First-principles data

Cs2LiMoF6 (Fm-3m, no. 225) by PBE => net magnetic moment 0.30 μB per atom
BN (Fmm2, no. 42), -1% [010] uniaxial strain by vdW-DF-cx => energy relative to the unstrained cell 0.137 meV/atom, uniaxial stress, positive in tension -0.514 GPa
Pt3Fe (Pm-3m, no. 221), using the Co3Fe cell parameters by WC => density of states within about 0.2 eV of the Fermi level 1.101 states/eV per atom, mean Fermi velocity 3.874 10⁵ m/s, spin polarisation near the Fermi level -15.34 %, largest spin moment on one atom 2.201 μB [observed: unstrained Pt3Fe (Cu3Au type, Pm-3m): ordered moment 3.3 μB (for Fe, 0 K, saturation moment)]
PtFe (Pm-3m) by EAM (force field) (remark: not the ground state) => volume 12.3 Å³ per atom [observed: PtFe (P4/mmm): volume 13.70 Å³/atom (diffraction)]
ordered Si0.5Sn0.5 (P63/mmc, no. 194) by revTPSS (remark: doubtful: it includes the strain energy of another functional's geometry) => formation energy 0.30 eV per atom
cubic BaTiO3, 4 GPa by r²SCAN => bulk modulus 198 GPa [observed: BaTiO3 (cubic perovskite, Pm-3m) at ambient pressure: bulk modulus 200 GPa]
AuAg3In2 (P-6m2, no. 187), +3.6% equibiaxial strain in (0001) by MACE-MPA-0 (machine-learned potential) => volume 20.7 Å³ per atom
RhCo (R-3m), at 4.5 GPa by rSCAN => net magnetic moment 1.36 μB per atom
Ruddlesden-Popper Sr2MnO4, +1% [110] uniaxial strain by r²SCAN => computed band gap 1.05 eV
W2MoSe9 (Cmmm, no. 65) by PET-OMAD-S (machine-learned potential) => volume 31.4 Å³ per atom
WN (P63mc) by r2SCAN+rVV10 => density of states within about 0.2 eV of the Fermi level 0.648 states/eV per atom, mean Fermi velocity 4.135 10⁵ m/s
anatase TiO2 (I41/amd, no. 141), +2.4% [001] uniaxial strain by rev-vdW-DF2 => volume 11.7 Å³ per atom [observed: unstrained TiO2 (I41/amd): volume 11.35 Å³/atom (298 K, diffraction)]
LiSbTe2 (R-3m, no. 166) by PET-OMAD-S (machine-learned potential) => shear modulus (Hill average) 22.03 GPa, Young's modulus (Hill average) 53.19 GPa, elastic constant C11 60.95 GPa, elastic constant C12 17.57 GPa, elastic constant C13 16.46 GPa, elastic constant C33 50.64 GPa
MgCdHF3 (Cmcm, no. 63), +0.5% equibiaxial strain in (001) by PET-OMat-S (machine-learned potential) => energy relative to the unstrained cell 0.204 meV/atom, mean in-plane stress, positive in tension 0.511 GPa
hexagonal Ni2In (P63/mmc, no. 194), 2.5 GPa by PBE => lattice constant a 4.287 Å, lattice constant c 5.213 Å, density 9.292 g/cm³, mean distance to the nearest neighbour 2.519 Å, mean distance from the Ni site to its first shell of neighbours 2.728 Å [observed: Ni2In (ε, NiAs (B8) type, P63/mmc) at ambient pressure: a = 4.179, c = 5.131 Å (33.3 at.% In)]
BaBe3O4 (P-62c, no. 190) by r²SCAN => elastic Debye temperature 647.6 K
stishovite (SiO2) (P42/mnm) by non-SCC DFTB (tight binding) => energy relative to the P3121 structure 164.2 meV/atom
GaAl2P3 (Cm, no. 8) by PET-OMat-S+D3(BJ) (machine-learned potential) => energy relative to the Imm2 order -0.294 meV/atom
NiAs-type ScTe, +1% equibiaxial strain in (0001) by PBEsol => volume 24.8 Å³ per atom
C40 NbSi2, -1.5% [1-100] uniaxial strain by PBEsol => lattice constant a 4.718 Å, lattice constant c 6.580 Å, density 5.803 g/cm³, mean distance to the nearest neighbour 2.569 Å, shortest distance from Nb to its first shell of neighbours 2.597 Å, longest distance from Nb to its first shell of neighbours 2.805 Å [observed: unstrained NbSi2 (P6222): density 5.7 g/cm³ (X-ray); unstrained NbSi2 (hexagonal, P6222): a = 4.795 Å]
MgAl2H8, 2D sheet, under an in-plane biaxial strain of +1.5% by LAK => mean electron effective mass 0.40 electron masses
ordered HgSe0.5Te0.5 (R3m, no. 160), 3 GPa by Stillinger-Weber (force field) => volume 29.0 Å³ per atom
SbNbS4 (Cm, no. 8) by PET-OMat-S (machine-learned potential) (remark: doubtful: it includes the strain energy of another functional's geometry) => formation energy -0.40 eV per atom
hexagonal Na3Sb, +1.6% equibiaxial strain in (0001) by RPBE (remark: without LO-TO splitting) => highest zone-center phonon frequency 192 cm⁻¹